Simulation summary

formula & symmetry & system & method & remark & result & experiment \\
\hline
MnNi & P4/mmm & at the lattice parameters of PtMn & r2SCAN & - & magnetization M 0.00 μB/atom & - \\
Ba$_{2}$O$_{6}$SnTi & P4/mmm & ε$_{biax}$ = +2.4% in the (001) plane & SCAN & - & strain energy 15.16 meV per atom; ⟨σ$_{∥}$⟩ (tension positive) 7.420 GPa & - \\
rock-salt SrO & Fm-3m & at 10 GPa & PBEsol & - & calculated E$_{gap}$ 3.15 eV & SrO (Fm-3m) at ambient pressure: band gap 5.7 eV \\
GeMgO$_{3}$Zn & P3m1 & - & PBEsol & - & hole effective mass (harmonic mean over directions) 2.912 m_0 & - \\
Al2NP & P-3m1 & - & PBEsol & - & D(E) averaged from about 0.2 eV below to about 0.2 eV above E$_{F}$ 0.296 states/eV per atom; Fermi velocity averaged over the Fermi surface 10.04 10⁵ m/s & - \\
Al$_{2}$BaO$_{6}$Zr & P2$_{1}$/m & - & PBEsol & - & calculated E$_{g}$ (direct) 2.626 eV & - \\
HgTe & F-43m & - & MACE-MPA-0+D3(BJ) (machine-learned potential) & without LO-TO splitting & highest-frequency Γ mode without LO–TO splitting 106 1/cm & HgTe (zinc blende, F-43m): highest zone-centre phonon 116 cm⁻¹ (film, 1.5 K, resonant Raman scattering) \\
HfO$_{8}$Ti$_{2}$Zr & I-4m2 & - & AM05 & - & calculated E$_{gap}$ 3.53 eV & - \\